1. Be5Hf (P6/mmm), +3% shear strain between [1-100] and [0001]: DFT (PBE) calculated band gap 0.0 eV
2. diamond (carbon), -2% uniaxial strain parallel to [001]: DFT-LDA calculated band gap 3.6 eV [measured: unstrained C (diamond, Fd-3m): band gap 5.4 eV (300 K)]
3. ScTlS2 (P63/mmc, no. 194): HSE06 hybrid DFT calculated band gap 1.5 eV [measured: band gap 1.51 eV (optical)]
4. Pb2TiSnO6 (Fm-3m, no. 225): DFT (PBEsol) calculated band gap 2.6 eV
5. Fe6CoNi (Amm2): DFT (PBEsol) calculated band gap 0.0 eV
6. Cs6CdZnBr10 (I-42m, no. 121), (001) biaxial strain, ε = +3%: HSE06@PBE calculated band gap 4.4 eV
7. SbBN2 (R3m, no. 160): HSE06 hybrid DFT calculated band gap 0.0 eV
8. wurtzite beryllium telluride: DFT (PBE) calculated band gap 2.2 eV [measured: BeTe (F-43m): band gap 2.8 eV (indirect)]